Calculated properties

Calculations on orthorhombic Ba2SrS3 (#71) with HSE06 hybrid DFT yield a lowest optical phonon frequency at Γ (imaginary shown as negative) of 77.05 1/cm. Calculations on orthorhombic lanthanum orthotantalate with r2SCAN meta-GGA yield a lowest optical phonon frequency at Γ (imaginary shown as negative) of 54.43 1/cm, a mean electronic dielectric constant ε∞ of 4.692 and a directionally averaged long-wavelength refractive index of 2.166. In experiments on LaTaO4 (monoclinic P21/c), the electronic permittivity is 4.63 (ceramic, 300 K, infrared reflectivity fit).